DFT results

At the r2SCAN0 level, MnNa2Ge2Se6 (I4/mcm, No. 140) shows an E_f of -0.85 eV per atom. According to r2SCANh, wolframite-type manganese(II) tungstate has a lattice constant a of 4.796 Å, a length of lattice vector b of 5.750 Å, a c-axis lattice parameter of 4.974 Å and a beta of 91.03 °. When MnWO4 (P2/c) is measured, a = 4.823, b = 5.753, c = 4.992 Å (monoclinic wolframite, 1.5 K, diffraction, on the paper's own axes). At the vdW-DF-cx level, zircon-type gadolinium vanadate shows a spin moment at the Gd site of 6.82 μB. At the revPBE+D3 level, orthorhombic europium trifluoride shows a net magnetic moment μ of 1.50 μB per atom. At the OFR2 level, antifluorite Na2Se (Fm-3m) shows a V/N of 25.2 Å³/atom. In the lab, Na2Se (Fm-3m) shows a volume of 26.31 Å³/atom (diffraction). According to HSEsol, tantalum pentachloride (C2/m, No. 12) has an E_f of -1.48 eV per atom. As measured, it has a formation enthalpy of -859 kJ/mol (monoclinic, 298 K). According to optB88-vdW, sodium tetrahydroborate (P4_2/nmc, No. 137) has a theoretical energy band gap of 6.41 eV. According to r2SCAN, Cr2ZnSe4 (Fd-3m, No. 227) has a spin moment at the Cr site of 2.91 μB. When it is measured, the ordered moment is 3 μB (for Cr, 4.2 K). According to r2SCANh, perovskite KCoF3 (Pm-3m) (remark: in its own antiferromagnetic order) has a net magnetic moment μ of 0.00 μB per atom. At the vdW-DF2 level, pyrite-type nickel diselenide (Pa-3, No. 205) shows an E_f of -0.17 eV per atom. Measurements on it find a formation enthalpy of -115.5 kJ/mol, or -0.399 eV/atom (298.15 K, direct reaction calorimetry). At the r2SCAN0 level, cubic iron(II) disulfide shows a Θ_D of 717 K. In the lab, it shows a Debye temperature of 645 K (pyrite, calorimetric). According to r2SCAN+rVV10, Be (P63/mmc) has a lattice constant a of 2.260 Å and a c-axis lattice parameter of 3.570 Å. In the lab, it shows a = 2.286, c = 3.583 Å (hcp, 291 K). According to PBEsol, demicheleite-(Br) (bismuth sulfide bromide) (Pnma, No. 62) has a lattice constant a of 8.121 Å, a length of lattice vector b of 4.023 Å and a c-axis lattice parameter of 9.859 Å. When it is measured, a = 8.155, b = 4.064, c = 9.86 Å (powder X-ray diffraction, on the paper's own axes). According to optB86b-vdW, zinc-blende cadmium sulphide (F-43m, No. 216) has a G_iso of 15.6 GPa, an aggregate Young's modulus of 43.0 GPa, a ν_iso of 0.378, a C11 of 70.2 GPa, a C12 of 53.4 GPa and a C13 of 53.4 GPa. When CdS (P63mc) is measured, the Young's modulus is 45 GPa and the Poisson's ratio is 0.364 (isotropic average of measured elastic constants). When CdS (hexagonal, P63mc) is measured, the shear modulus is 15 GPa (polycrystal, 293 K). At the SCAN level, Mn3B4 (Immm, No. 71) shows an E_f of -0.36 eV per atom. Experiment gives Mn3B4 (Immm) a formation enthalpy of -236.4 kJ/mol (orthorhombic, 298 K). At the rev-vdW-DF2 level, zinc-blende copper iodide shows a G_iso of 14.1 GPa, an aggregate Young's modulus of 38.0 GPa, a ν_iso of 0.351, a C11 of 53.3 GPa, a C12 of 37.3 GPa and a C13 of 37.3 GPa. When CuI (F-43m) is measured, the C11 is 45.1 GPa (sphalerite) and the C12 is 30.7 GPa (sphalerite).